Crystal & Symmetry & experiment & Functional & Remark & net magnetization [μB per atom] \\
\hline
GeSbI$_2$ & P3m1 & - & r2SCAN & - & 0.0 \\
HoSbTe & P4/nmm & - & PBE & 4f moments left out & 0.0 \\
β-moly disilicide & P6$_2$22 & - & r2SCAN & - & 0.0 \\
Th2S3 & Pnma & - & r2SCAN & the magnetic order is undecided & 0.1 \\
UMn$_2$P$_2$ & Pnma & - & PBE & - & 0.0 \\
U$_{10}$Si$_9$ & C2/m & - & r2SCAN & - & 0.0 \\
orthorhombic lanthanum orthotantalate & - & - & PBEsol & - & 0.0 \\
CsK4F5 & I4/mmm & - & r2SCAN & - & 0.0 \\
RaSrZrO$_4$ & C2/m & - & r2SCAN & - & 0.0 \\
GdC$_4$ & Immm & - & r2SCAN & the magnetic order is undecided & 0.0 \\
Pb2CdF6 & P-3m1 & - & PBE0 & - & 0.0 \\
magnesium bromate & R-3 & - & r2SCAN & - & 0.0 \\
NiReO$_4$ & Cmmm & - & PBE & - & 0.0 \\
Ag2Ba3O6 & I4/mmm & - & r2SCAN & - & 0.0 \\
Cs$_2$HgThI$_6$ & Fm-3m & - & HSEsol & - & 0.0 \\
Si(NH$_3$)H$_3$I & Pmn2$_1$ & - & r2SCAN+D4 & - & 0.0 \\
TaNbP$_2$ & Imm2 & - & r2SCAN & - & 0.0 \\
Hf$_4$Nb$_5$B$_2$C$_8$ & R-3m & - & r2SCAN & - & 0.0 \\
Hf$_2$TcRu & Fm-3m & - & r2SCAN & - & 0.0 \\
MgMnNi2Sb2 & I-42d & - & r2SCAN & - & 0.6 \\
Rb3PdH3 & P4/mmm & - & r2SCAN & - & 0.0 \\
Ba$_2$LaSbO$_6$ & C2/m & - & r2SCAN & - & 0.0 \\
uranyl selenite & P2$_1$/m & - & r2SCAN+rVV10 & - & 0.0 \\
NaFeOSe & Pna21 & - & r2SCAN & - & 0.0 \\
MnNb$_4$S$_8$ & P6$_3$/mmc & net moment = 0.323 μB/atom (at 2 K, by magnetometry, on a single crystal) & r2SCAN & - & 0.3 \\
As$_2$TeSe$_2$ & Cm & - & HSE06+D3 & - & 0.0 \\
CsCu$_2$Br$_3$ & Cmcm & - & r2SCAN & - & 0.0 \\
TlCu$_2$I$_3$ & Cmcm & - & r2SCAN+rVV10 & - & 0.0 \\
Hf$_3$CoRh$_2$As$_3$ & P3m1 & - & r2SCAN & - & 0.0 \\
Fe2VAl & Fm-3m & - & LDA & - & 0.0 \\
hafnium(IV) selenite & P2$_1$/c & - & PBE & - & 0.0 \\
sulfate of potash & P-3m1 & - & PBE & - & 0.0 \\